## Rb2CuVS4 (Fddd), on the r2SCAN+rVV10 structure
TASK results
computed Eg (direct): 1.88 eV

## Ga₂Sn₂S₅ (Pna2₁)
DFT (LDA) results
volume per atom: 22.0 Å³ per atom
experiment: volume 23.33 Å³/atom (diffraction)

## β-FeSO₄
DFT (LDA) results
volume per atom: 10.9 Å³ per atom
experiment: volume 11.81 Å³/atom (293 K, diffraction)

## Fe₂GeO₄ (Fd-3m)
DFT-PBEsol results
local spin moment on Fe: 3.38 μ_B
experiment: ordered moment 4.05 μB (for Fe, 1.8 K, neutron powder diffraction)

## calcite-type GaBO₃
DFT (LDA) results
volume per atom: 8.3 Å³ per atom
experiment: volume 8.53 Å³/atom (100 K, diffraction)

## C14 TiCr₂ (P6₃/mmc)
revTPSS results
E_f: -0.06 eV/atom

## K2CuIn3Se6 (C2/c)
revPBE results
volume per atom: 32.2 Å³ per atom
experiment: volume 28.88 Å³/atom (293 K, diffraction)

## Mn₃Sn (P6₃/mmc)
optB88-vdW results
longitudinal sound velocity: 4.67 km/s
transverse speed of sound: 2.45 km/s
θ_Debye: 333 K

## LiFePO₄ (Pnma)
PBE+D3 results
remark: D3 may have made this false
optical dielectric constant: 3.82

## Na₂In₂SiS₆ (Cc)
LAK results
a-axis lattice constant: 12.171 angstrom
b: 7.793 angstrom
lattice constant c: 12.436 angstrom
β angle: 109.00 deg

## Cu3N (Pm-3m)
HSE06+D3 results
E_f: 0.33 eV/atom
experiment: formation enthalpy 74.4 kJ/mol (D0_9, 298.15 K)

## RbTbSe₂ (R-3m), at the r2SCAN+rVV10 geometry
DD-r²SCANH results
remark: 4f levels left out
computed Eg (direct): 4.15 eV

## natisite-type Li₂TiGeO₅, at the r2SCAN geometry
r²SCAN with independent particles and HSE06's gap, at long wavelengths results
RI: 1.83
birefringence: 0.0806

## α-TeO₂ (P4₁2₁2)
LAK results
E_f: -1.14 eV/atom
experiment: formation enthalpy -1.123 eV/atom (298 K)

## CuSe₃Br (Pmna)
revPBE+D3 results
isotropic shear modulus: 18.1 GPa
polycrystalline elastic modulus E: 45.1 GPa
isotropic Poisson's ratio: 0.249
C11: 78.1 GPa
C12: 12.6 GPa
C13: 27.2 GPa

## MoBr₃ (Pmmn)
BEEF-vdW results
a-axis lattice constant: 6.198 angstrom
b: 12.133 angstrom
lattice constant c: 7.022 angstrom
experiment: a = 6.077, b = 11.442, c = 6.605 Å (298 K, diffraction, on the paper's own axes)

## GaP
r²SCAN+D3 results
optical dielectric constant: 9.30
experiment: electronic permittivity 9.11 (zincblende, 300 K, derived from refractive index data)

## YAl2 (Fd-3m)
r²SCAN, at 300 K with vibrations results
volume per atom: 20.4 Å³ per atom

## spinel Tm₂CdS₄, at the r2SCAN geometry
PBEsol-1/2 results
remark: 4f levels left out
computed Eg (direct): 2.63 eV
experiment: band gap 2.4 eV (spinel)

## Hf₃Ge₂ (P4/mbm)
r²SCAN+D3 results
volume per atom: 18.5 Å³ per atom

## CoPt3 (Pm-3m)
BEEF-vdW results
isotropic shear modulus: 84.6 GPa
polycrystalline elastic modulus E: 223 GPa
isotropic Poisson's ratio: 0.319
C11: 285 GPa
C12: 165 GPa
C13: 165 GPa
experiment: C11 297 GPa (L12 ordered (Cu3Au type), single crystal, 300 K, inelastic neutron scattering)

## normal spinel MgAl₂O₄
r²SCAN0 results
isotropic shear modulus: 113 GPa
polycrystalline elastic modulus E: 287 GPa
isotropic Poisson's ratio: 0.276
C11: 301 GPa
C12: 170 GPa
C13: 170 GPa
experiment: shear modulus 108.5 GPa (spinel, 298 K, isotropic average), Young's modulus 238 GPa (spinel, ceramic, 298 K), Poisson's ratio 0.28 (spinel, ceramic), C11 279 GPa (cubic, single crystal), C12 153.72 GPa (spinel, single crystal, 298 K)

## beta-Ga2Se3 (Cc)
SCAN results
computed band gap: 1.52 eV
experiment: band gap 1.98 eV (β, 300 K, indirect, optical absorption)

## Cs₂CuCl₄ (Pnma)
BLYP results
volume per atom: 38.1 Å³ per atom
experiment: volume 32.86 Å³/atom (diffraction)